Simulation summary

Task: estimate the GW (G₀W₀@PBEsol) result for rhombohedral KNbO₃ (space group R3m) (-1% biaxial strain in the (0001) plane).
Answer: calculated direct band gap 4.962 eV

Q: What does DFT (PBE) give for Mn3Au3O8 (space group R32) (remark: doubtful)?
A: The mean atomic volume is 13.0 Å^3/atom.

Task: estimate the SevenNet-0 (machine-learned potential) result for RuCoGeSi (space group Pmn21).
Answer: mean atomic volume 13.5 Å^3/atom

Task: estimate the GFN1-xTB (tight binding) result for Bi3SbTe6 (space group R3m).
Answer: mean atomic volume 30.2 Å^3/atom

Task: estimate the PBEsol+D3(BJ) result for ordered In₀.₅Ga₀.₅N (space group P6̄m2) (remark: doubtful).
Answer: D(E) averaged from about 0.2 eV below to about 0.2 eV above E_F 0.013 states/eV per atom

Task: estimate the PBE0@PBE result for Rb2GeSe3 (space group C2/m) (+1.5% biaxial strain in the (001) plane).
Answer: calculated band gap 3.17 eV

In experiments on ZnSe (F-43m), the band gap is 2.82 eV.
Q: What does PBE+D3(BJ) give for cubic ZnSe?
A: The calculated direct band gap is 1.303 eV.

Experimentally, Fe3O4 (Fd-3m) has a saturation moment per atom of 0.586 μB (inverse spinel, low temperature).
Q: What does DFT (PBEsol) give for magnetite (Fe₃O₄) (space group Fd3̄m) (remark: not the ground state)?
A: The net magnetic moment μ is 1.84 μB/atom.